* CeNiC2 [Amm2, no. 38]: DFT-PBE (remark: in its own antiferromagnetic order) net magnetic moment μ 0.00 μB/atom
* CeIn3 [Pm-3m, no. 221]: r²SCAN+D3 (remark: in its own antiferromagnetic order) net magnetic moment μ 0.00 μB/atom
* ZrAu2 [I4/mmm, no. 139]: PBE0 (remark: in its own antiferromagnetic order) net magnetic moment μ 0.00 μB/atom
* spinel CdCr2S4 [Fd-3m]: vdW-DF-cx net magnetic moment μ 0.86 μB/atom [experiment: saturation moment per atom = 0.8571 μB]
* CsGdCdSe3 [Cmcm]: optB86b-vdW (remark: in its own antiferromagnetic order) net magnetic moment μ 0.00 μB/atom
* α-Mn2O3 [Pbca, no. 61]: rev-vdW-DF2 (remark: in its own antiferromagnetic order) net magnetic moment μ 0.00 μB/atom
* Co2Al5 [P63/mmc, no. 194]: BEEF-vdW net magnetic moment μ 0.00 μB/atom
* LaVI5O16 [P21/c, no. 14]: r²SCAN+rVV10 net magnetic moment μ 0.04 μB/atom
* D03 Fe3Si: rVV10 net magnetic moment μ 1.19 μB/atom [experiment: saturation moment per atom = 1.15 μB (D0_3, polycrystal, 300 K, MPMS magnetometry)]
* pyrite-type MnSe2: RPBE (remark: in its own antiferromagnetic order) net magnetic moment μ 0.00 μB/atom [experiment: MnSe2 (P-3m1): saturation moment per atom = 1.3 μB (monolayer, film, approximate, MBE-grown on GaSe-seeded GaAs)]
* Eu3Sb4S9 [Pnma]: DFT-HSE06 net magnetic moment μ 1.31 μB/atom
* L21 Ru2VGe: BEEF-vdW net magnetic moment μ 0.25 μB/atom
* Cs2AgF4 [Cmce, no. 64]: DFT-HSE06 net magnetic moment μ 0.14 μB/atom [experiment: saturation moment per atom = 0.1143 μB (K2NiF4-type layered perovskite, powder, 5 K, field-magnetization scan)]
* honeycomb Na2IrO3: AM05 net magnetic moment μ 0.17 μB/atom
* clinopyroxene LiCrGe2O6 [P21/c, no. 14]: MS2 net magnetic moment μ 0.30 μB/atom
* A15 Ti3Ir [Pm-3n]: BLYP net magnetic moment μ 0.00 μB/atom
* Heusler Mn2VGa: PBE0 net magnetic moment μ 1.26 μB/atom [experiment: saturation moment per atom = 0.45 μB (polycrystal, 5 K, SQUID VSM magnetisation)]
* LuCo3 [R-3m]: vdW-DF2 net magnetic moment μ 0.91 μB/atom
* W5Si3-type V5Si3: OFR2 net magnetic moment μ 0.00 μB/atom
* TiMn2 [P63/mmc]: RPBE net magnetic moment μ 0.29 μB/atom
* Zr2Co [I4/mcm]: optB86b-vdW net magnetic moment μ 0.00 μB/atom
* YBCO-124 (Ba2YCu4O8): BLYP net magnetic moment μ 0.00 μB/atom
* LaOs4Sb12 [Im-3, no. 204]: r²SCAN0 net magnetic moment μ 0.00 μB/atom
* CeSn3 [Pm-3m, no. 221]: rVV10 (remark: in its own antiferromagnetic order) net magnetic moment μ 0.00 μB/atom
* La4Cu6MnS10 [P-1, no. 2]: r²SCAN+rVV10 (remark: in its own antiferromagnetic order) net magnetic moment μ 0.00 μB/atom
* HfRh3 [Pm-3m, no. 221]: rVV10 net magnetic moment μ 0.00 μB/atom
* orthorhombic CrB: PBE0 net magnetic moment μ 0.04 μB/atom
* EuCdGeS4 [Ama2, no. 40]: rev-vdW-DF2 (remark: in its own antiferromagnetic order) net magnetic moment μ 0.00 μB/atom
* EuO [Fm-3m, no. 225]: HSE06+D3 net magnetic moment μ 3.50 μB/atom [experiment: saturation moment per atom = 3.4 μB (NaCl type, 0 K)]
* PdCrO2 [R-3m, no. 166]: LAK (remark: in its own antiferromagnetic order) net magnetic moment μ 0.00 μB/atom
* CaCu5-type LaNi5: vdW-DF3-opt2 net magnetic moment μ 0.22 μB/atom
* Fe4O5 [Cmcm, no. 63]: vdW-DF3-opt2 net magnetic moment μ 0.03 μB/atom